## cubic diamond (carbon), uniaxial [110] strain of -1%
DD-RSH-CAM results
computed band gap: 5.58 eV
experiment: C (diamond, Fd-3m): band gap 5.45 eV (undoped)

## FeSnF$_{6}$ [R-3]
PBEsol+DMFT results
computed band gap: 2.44 eV

## InNbCu$_{4}$ [F-43m]
optB88-vdW results
computed band gap: 0.00 eV

## ilmenite-type MnNiO$_{3}$
PET-OMat-S (machine-learned potential) results
V/N: 9.9 Å³/atom

## ordered TiSSe$_{0.5}$Te$_{0.5}$ [P3m1]
rVV10 results
enthalpy of formation: -1.14 eV/atom

## ordered GaP$_{0.4}$As$_{0.4}$Sb$_{0.2}$ [I-4m2]
r2SCAN results
polycrystalline transverse sound velocity: 3.085 km s⁻¹
θ$_{D}$ from the mean sound velocity: 358.9 K

## Al$_{5}$As$_{3}$Bi$_{2}$ [R3m]
MACE-MPA-0 (machine-learned potential) results
enthalpy of formation: -0.20 eV/atom

## K$_{2}$SrSnTe$_{4}$ [I-42m], uniaxial [100] strain of -0.75%
SevenNet-0+D3(BJ) (machine-learned potential) results
V/N: 33.8 Å³/atom

## RuRhGa$_{2}$ [P4/mmm]
r2SCAN+rVV10 results
enthalpy of formation: -0.60 eV/atom

## Rb$_{2}$InBiIBr$_{5}$ [P1]
MS-B86bl results
computed smallest direct gap: 1.164 eV

## GeSi$_{3}$C$_{3}$Sn [R3m]
HSE06 results
computed band gap: 0.00 eV

## La$_{6}$Al$_{3}$ZnCd$_{2}$ [Cmmm]
r2SCAN results
density: 5.864 g cm⁻³
mean NN distance: 3.290 Å
a-axis lattice constant: 5.358 Å
lattice parameter b: 16.08 Å
cell parameter along the c axis: 7.919 Å
average distance from Cd to its 14 nearest neighbors: 3.578 Å

## MgYInSiO$_{6}$ [R3]
HSE06 results
enthalpy of formation: -2.69 eV/atom

## V$_{3}$Mo$_{5}$ [P4/mmm], external pressure of 16 GPa
HSE06 results
remark: doubtful: the average over energy may be far from the value at the Fermi level itself, and can even change the other way
DOS near E$_{F}$ (about ±0.2 eV): 0.424 states/eV per atom

## orthorhombic Cu2GeSe3 [Imm2], +0.5% biaxial strain in the (010) plane
HSE12s results
V/N: 22.1 Å³/atom
experiment: unstrained Cu2GeSe3 (Cc): volume 21.48 Å³/atom (293 K, diffraction)

## Sc$_{2}$InC [R-3m]
LDA results
DOS near E$_{F}$ (about ±0.2 eV): 0.573 states/eV per atom
mean carrier speed at the Fermi energy: 3.181 10⁵ m/s

## ordered PbSnSe$_{0.5}$Te$_{1.5}$ [R-3m]
B3LYP results
computed band gap: 1.01 eV

## Ba4AsI5 [C2/m]
r2SCAN results
remark: doubtful
effective mass of electrons: 0.53 m_e

## CaHgF$_{4}$ [P4/mmm]
SevenNet-0 (machine-learned potential) results
lowest optical-branch frequency at the BZ center (negative for an imaginary mode): 33.35 cm⁻¹

## rocksalt zirconium carbide [Fm-3m]
rSCAN results
DOS near E$_{F}$ (about ±0.2 eV): 0.134 states/eV per atom

## ordered AlAs$_{0.25}$Sb$_{0.75}$ [P-4m2]
TPSS results
V/N: 28.1 Å³/atom

## Ca$_{2}$AuBi [Fm-3m]
LDA results
V/N: 25.2 Å³/atom

## MgHgTe2 [Cm]
SevenNet-0 (machine-learned potential) results
V/N: 35.7 Å³/atom

## ordered Ge$_{0.625}$Si$_{0.375}$ [R3m]
HSE06 results
lowest optical-branch frequency at the BZ center (negative for an imaginary mode): 63.29 cm⁻¹